- Sn$_{2}$NF$_{4}$Cl in Pmmm: r2SCAN density of states N(E) averaged over approximately E$_{F}$ ± 0.2 eV 0.579 states/eV per atom
- GeS, isolated sheet: HSE06@PBE ionisation energy 4.64 eV
- hexagonal GaP, ε$_{biax}$ = -1.5% in the (0001) plane: PBE a-axis lattice constant 3.822 Å, length of lattice vector c 6.427 Å, density ρ 4.113 g/cc, mean nearest-neighbour (NN) spacing 2.357 Å, minimum first-shell coordination distance d$_{min}$ of Ga 2.357 Å, longest Ga bond length in the first coordination shell 2.386 Å; vs experimental value: GaP (P63mc): a = 3.839, c = 6.34 Å (nanostructure, powder X-ray diffraction); unstrained GaP (zinc blende, F-43m): density 4.138 g/cm³
- CeLaFe$_{2}$Si$_{2}$ in P4mm: PET-OMat-S (machine-learned potential) mean atomic volume 19.2 Å^3/atom
- ordered W$_{0.5}$Mo$_{0.5}$N in Pmc2$_{1}$: r2SCAN a-axis lattice constant 2.853 Å, b-axis lattice constant 5.014 Å, length of lattice vector c 5.658 Å, density ρ 12.63 g/cc, mean nearest-neighbour (NN) spacing 2.160 Å, minimum first-shell coordination distance d$_{min}$ of Mo 2.188 Å
- ordered AlP$_{0.4}$As$_{0.6}$ in R3m: r2SCAN lowest zone-center optical phonon frequency (negative if imaginary) 60.56 cm-1
- IrAgCuIn in Pmmm, ε$_{biax}$ = -2.25% in the (001) plane: PBEsol calculated E$_{g}$ 0.00 eV
- TlI, isolated sheet, biaxially strained in plane by +3%: SCAN ionisation energy 5.73 eV
- WPF in P$\bar{6}$m2: PW91 density of states N(E) averaged over approximately E$_{F}$ ± 0.2 eV 0.913 states/eV per atom
- SrTiO$_{3}$ in Amm2: PBE calculated lowest direct bandgap 2.511 eV; vs experimental value: SrTiO3 (Pm-3m): smallest direct gap 3.85 eV (spectroscopic ellipsometry at room temperature)
- Ca$_{3}$BN$_{3}$ in P4/mmm: PBE (remark: doubtful: it includes the strain energy of another functional's geometry) E$_{form}$ -1.08 eV per atom
- LaMnSi2 in Cmcm, -3% biaxial strain in the (100) plane, other dimensions held: SCAN density of states N(E) averaged over approximately E$_{F}$ ± 0.2 eV 0.266 states/eV per atom, spin polarization around the Fermi energy -16.72 %, maximum atom-resolved spin moment 2.126 μ_B; vs experimental value: unstrained LaMnSi2 (Cmcm): ordered moment 2.07 μB (for Mn, 2 K, neutron powder diffraction)